Computed values

According to PBEsol, MoNb3N4 (P-6m2) (+0.5% biaxial strain in the (0001) plane) has a density of states within about 0.2 eV of the Fermi level of 0.279 states/eV per atom, an energy relative to the unstrained cell of 0.964 meV/atom and a mean in-plane stress, positive in tension of 3.576 GPa. At the LDA (VWN) level, Pd2UGe2 (I4/mmm) (remark: not the ground state) shows a density of states within about 0.2 eV of the Fermi level of 1.997 states/eV per atom, a spin polarisation near the Fermi level of 61.36 % and a largest spin moment on one atom of 1.892 μB. Measurements on Pd2UGe2 (I4/mmm) find an ordered moment of 2 μB (ThCr2Si2 type, for U). At the MACE-MPA-0 (machine-learned potential) level, Mo4Co3Ni3 (P3m1) shows a volume of 13 Å³ per atom. According to SevenNet-l3i5 (machine-learned potential), Sn4NiPd (P4/mmm) has a volume of 22 Å³ per atom. At the HSE06+D3 level, InTlCl6 (C2) (-3.6% biaxial strain in the (001) plane) shows a calculated band gap of 3.9 eV. At the rev-vdW-DF2 level, cadmium(II) selenide (P63/mmc) (started as NiAs type) shows an elastic constant C33 of 109.9 GPa, an elastic constant C44 of 6.26 GPa, a Poisson's ratio (Hill average) of 0.412, a longitudinal speed of sound in a polycrystal of 3.455 km/s, a transverse speed of sound in a polycrystal of 1.334 km/s and an elastic Debye temperature of 157.4 K. Experimentally, CdSe (P63mc) has a Poisson's ratio of 0.37, a longitudinal speed of sound of 3.57 km/s (single crystal, low temperature, resonant Brillouin scattering), a transverse speed of sound of 1.54 km/s (300 K) and a Debye temperature of 181 K. At the rev-vdW-DF2 level, Ag2SnCl6 (R-3) shows an energy of formation of -0.9 eV per atom. At the MACE-MPA-0 (machine-learned potential) level, V2Ru (P-3m1) shows a volume of 14 Å³ per atom. At the PBEsol level, Ti3Mo2C2N3 (R3m) (at 12 GPa) shows a volume of 9 Å³ per atom. According to PBEsol, Ti2Ge3 (C2/m) has a density of states within about 0.2 eV of the Fermi level of 0.437 states/eV per atom. At the PBEsol level, Ru2ReSb (I4/mmm) shows an energy of formation of 0.4 eV per atom. At the BEEF-vdW level, TaW3B4 (Amm2) (+1% biaxial strain in the (100) plane) shows a density of states within about 0.2 eV of the Fermi level of 0.334 states/eV per atom. According to LDA (VWN), Ti2S3Te (P3m1) has a density of states within about 0.2 eV of the Fermi level of 0.362 states/eV per atom. According to LDA, CTe2 (Pbcn) (-1.6% biaxial strain in the (001) plane) has a hole mass (harmonic mean over directions) of 0.434 m_e. According to evGW0@r2SCAN, Ga2Mg3P4 (C2/c) (at 6 GPa) has a calculated smallest direct gap of 1.785 eV. At the r2SCAN-L level, InCu2Ni2Pd (P3m1) shows a reflectance at 589 nm of 61.09 %, a refractive index at 589 nm of 2.194, an extinction coefficient at 589 nm of 3.514, a refractive index at 193 nm of 1.343 and an extinction coefficient at 193 nm of 1.705. At the r²SCAN level, Fe3Ni (Pm-3n) shows a density of states within about 0.2 eV of the Fermi level of 0.677 states/eV per atom, a spin polarisation near the Fermi level of -62.67 % and a largest spin moment on one atom of 2.849 μB. According to SevenNet-l3i5 (machine-learned potential), CuSn2Te2F2 (P-4m2) has a highest zone-centre vibration of the computed cell of 206.9 cm⁻¹. According to rVV10, CS14 (R-3m) (at 4 GPa) has a volume of 21 Å³ per atom. Experiment gives CS14 (R-3m) at ambient pressure a volume of 25.30 Å³/atom (diffraction). At the PET-OMat-S (machine-learned potential) level, Al3NiCuIrLa3 (P-62m) shows a shear modulus (Hill average) of 26.58 GPa, a Young's modulus (Hill average) of 71.16 GPa, an elastic constant C11 of 92.49 GPa, an elastic constant C12 of 52.06 GPa, an elastic constant C13 of 65.55 GPa and an elastic constant C33 of 127.0 GPa. At the AM05+SOC level, VHf2S6 (R-3) shows a net moment of 0.1 μB per atom. At the r²SCAN level, Sr12Si3GeO4 (Pm) (-3% uniaxial strain along [001]) shows a volume of 25 Å³ per atom. At the SG4 level, Zn6Sc2Ca (P6/mmm) shows an energy of formation of -0.3 eV per atom. According to r²SCAN, Si7GeSn6 (Imm2) has an energy of formation of 0.1 eV per atom.